compound & space group & system & functional & remark & result & observed \\
\hline
Nb2WMoSe8 & Pmm2 & - & MS2 & - & density of states within about 0.4 eV of the Fermi energy 0.405 states/eV per atom & - \\
(010)-oriented Ga2AlPAs2 surface & Imm2, no. 44 & 5.9 Å thin film & HSE06@PBE & - & electron affinity (EA) 4.8 eV & - \\
CsCl-type TiRu & - & - & WC & - & density of states within about 0.4 eV of the Fermi energy 0.295 states/eV per atom & - \\
aluminum indium gallium arsenide AlIn2Ga3As6 & P31m, no. 157 & (10-10) facet, 12.3 Å thin film & PBEsol & - & surface formation energy 0.5 J m⁻² & - \\
LiCl & P63mc & (11-20) surface, 13.7 Å film & MACE-MPA-0 (machine-learned potential) & - & surface formation energy 0.2 J m⁻² & - \\
rubidium cadmium arsenide RbCd4As3 & R-3m, no. 166 & - & PBEsol & - & cell parameter a 4.473 angstrom; cell length c 36.70 angstrom & a = 4.475, c = 36.946 Å (200 K, diffraction) \\
W-Mo compound W3Mo5 & C2/m, no. 12 & neutral Mo_W (next to 4 Mo and 4 W), supercell size: 32 atoms, chemical potential limit: Mo-rich & PBEsol & - & energy of formation 0.0 eV & - \\
(11-20)-oriented Sn2Si3C4Ge surface & P3m1, no. 156 & 6.9 Å thin film & r2SCAN & doubtful: the gap is so narrow that the bands may be crossed or inverted & calculated band-gap energy 0.1 eV & - \\
ZrSiO4 & I41/amd & (110) surface, 7.1 Å film & rigid-ion Morse (force field) & - & surface formation energy 2.3 J m⁻² & - \\
Ga3AlIn2N6 & P31m & (10-10) surface, 4.9 Å film & HSE06@PBE & - & calculated band-gap energy 1.9 eV & - \\
BaSrO2 & R-3m & (11-20) surface, 7.6 Å film & HSE06@PBE & - & calculated band-gap energy 3.0 eV & - \\
(11-20)-oriented Mg2SSe surface & P3m1, no. 156 & 8.3 Å thin film & PBE+D3(BJ) & - & electron affinity (EA) 3.5 eV & - \\